- alpha-Ga₂O₃: PET-OMAD-S (machine-learned potential) atomic volume 9.7 Å³ per atom [lab value: Ga2O3 (C2/m): volume 10.44 Å³/atom (273 K, diffraction)]
- triclinic Zn₄SeS₃Br₄ (P1, No. 1): DFT-r2SCAN electron band mass 0.50 m₀
- TiN, (111) plane strained biaxially by +1%: DFT-r2SCAN lattice constant a 4.252 angstrom, ρ_calc 5.348 g/cc, nearest-neighbor distance averaged over all atoms 2.126 angstrom, minimum first-shell coordination distance d_min of N 2.126 angstrom, first-shell N bond distance (max.) 2.126 angstrom, (111) out-of-plane strain -0.643 % [lab value: unstrained TiN (Fm-3m): density 5.43 g/cm³ (theoretical (fully dense) value); unstrained TiN (rock-salt, Fm-3m): a = 4.242 Å (relaxed)]
- tetragonal NiFePt₂Ca₄N₂ (I4/mmm, No. 139): DFT-PBEsol net magnetization 0.13 μB/atom
- LiFePb2O6 (R3): DFT (LDA) density of states within about 0.2 eV of the Fermi energy 0.329 states/eV per atom, spin polarization P close to the Fermi level -79.79 %, largest single-site spin moment (m_max) 1.273 μ_B
- cubic NbTlBa₂O₆ (Fm3̄m, No. 225): LDA (VWN) calculated direct gap Eg,dir 2.502 eV
- orthorhombic Pd₂SrBaSi₂Ge₄ (Amm2, No. 38): TPSS (remark: doubtful: it includes the strain energy of another functional's geometry) E_mix (ref. BaPdSiGe₂ and SrPdSiGe₂, both I4mm) 1.239 meV/atom
- trigonal PdCsO₆I (P312, No. 149): DFT-r2SCAN lowest Γ-point phonon frequency excluding acoustic modes (imaginary reported as negative) 52.29 cm^-1
- monoclinic Sb₄S₅ (P2₁, No. 4), under 3 GPa pressure: r²SCAN+D3(BJ) first-shell Sb bond distance (max.) 2.506 angstrom, change in cell volume -14.05 %
- AlGa3C2O2 (Fmm2): DFT-PBEsol E_f -0.77 eV/atom
- MgSiPAs (Cc): rMS-RPBEl atomic volume 22.6 Å³ per atom
- tetragonal ZnAg₃La₄ (P4/mmm, No. 123): DFT-HSE06 E_f -0.29 eV/atom
- trigonal Al₂BPAs₂ (P3m1, No. 156), (0001) plane strained biaxially by -0.5%: DFT (LDA) strain energy Es 0.525 meV/atom, half-trace of the in-plane stress tensor (compression negative) -0.887 GPa
- orthorhombic In₃AgNi₂ (Cmmm, No. 65): rMGGAC density of states within about 0.2 eV of the Fermi energy 0.431 states/eV per atom
- rhombohedral MgGeN₂ (R3̄m, No. 166), -3% (101̄0) biaxial strain, out-of-plane dimension fixed: DFT-r2SCAN nearest-neighbor distance averaged over all atoms 2.025 angstrom, minimum first-shell coordination distance d_min of Mg 2.129 angstrom, first-shell Mg bond distance (max.) 2.146 angstrom
- tetragonal MoVN (P4/nmm, No. 129): DFT-r2SCAN atomic volume 11.0 Å³ per atom